WSeTe [#186]
functional: PBE
computed lowest direct bandgap: 1.331 eV

chalcopyrite copper aluminum diselenide (110) surface, d_slab = 8.0 Å
functional: r2SCAN0
computed lowest direct bandgap: 3.619 eV
measured: bulk CuAlSe2 (chalcopyrite, I-42d): band gap = 2.67 eV (298 K)

SiGe [Cm], (010) surface, 5.9 Å film, hydrogen-capped
functional: PBE0@PBE
computed lowest direct bandgap: 2.791 eV

GaAl₂P₃, thin film exposing the (010) face, ~12 Å thick ({110} of the parent cubic lattice), outermost P replaced by Sb
functional: HSE06@PBE
computed lowest direct bandgap: 1.055 eV

periclase (magnesium oxide), (001) surface, d_slab = 6.3 Å
functional: PBE+D3(BJ)
computed lowest direct bandgap: 3.530 eV
measured: bulk MgO (Fm-3m): band gap = 7.6 eV

BaCP₂ (101̄0) surface [#166], d_slab = 7.5 Å
functional: HSE06@PBE
computed lowest direct bandgap: 1.589 eV

Ge₂Sb₄SeTe₇ [#8], free-standing 2D crystal, 1L
functional: HSE06
computed lowest direct bandgap: 0.843 eV

cubic cesium iodide (110) surface, d_slab = 16.5 Å
functional: HSE06@PBE
computed lowest direct bandgap: 4.234 eV
measured: CsI (B2 (CsCl type), Pm-3m): band gap = 6.4 eV (at zero pressure)

Pt₃SSe₅ [#8], free-standing 2D crystal, 1L
functional: LDA
computed lowest direct bandgap: 1.358 eV

Na₂Te (sodium telluride) [#225], (110) surface, d_slab = 12.9 Å
functional: HSE06@PBE
computed lowest direct bandgap: 2.776 eV

stishovite (SiO2) [P42/mnm], (100) surface, 8.4 Å film
functional: HSE06@PBE
computed lowest direct bandgap: 6.679 eV
measured: bulk SiO2 (P42/mnm): optical gap = 8.75 eV (single crystal, 290 K, optical absorption threshold)

InGaSe2 [P63mc], sheet, 4 layers
functional: HSE06@PBE
computed lowest direct bandgap: 1.202 eV

InTe (indium monotelluride) [#160]
functional: r²SCAN
computed lowest direct bandgap: 0.603 eV
measured: InTe (I4/mcm): band gap = 0.22 eV (polycrystal, optical absorption)

GaNbO₄ (gallium niobate) [#12], (100) surface, d_slab = 17.9 Å
functional: LDA
computed lowest direct bandgap: 3.312 eV

BiSbTe₃ [#10], free-standing 2D crystal, layer count 2
functional: PBE0@PBE
computed lowest direct bandgap: 1.210 eV

ordered Cs₀.₅K₀.₅Br [#166]
functional: PBE
computed lowest direct bandgap: 4.219 eV